Computed values

compound	space group	system	observed	method	calculated E_g (direct) [eV]
PdTl₂F₆(110)	Fm-3m	9.0 Å thick	-	HSE06	3.750
MgPb6S7	C2/m	(100) surface, 12.9 Å film	-	HSE06	2.056
K2PtSb2	Cmcm	(010) surface, 14.5 Å film	-	HISS	1.307
MgCd4Te5	R3m	(11-20) surface, 6.9 Å film	-	HSE06	2.419
Cs₂PdBi₂(010)	Cmcm	15.1 Å thick	-	HSE06	1.256
Ag₂HgSnS₃Te(010)	Cm	8.2 Å thick	-	HSE06	2.166
Cd₂ZnSe₃(110)	Cmc2₁	8.2 Å thick	bulk Cd2ZnSe3 (alloy, P63mc): band gap = 1.99 eV (295 K, photoluminescence)	HSE12	2.919
InGa3Te2Se2	Cm	sheet, 1 layer	-	r2SCAN	1.188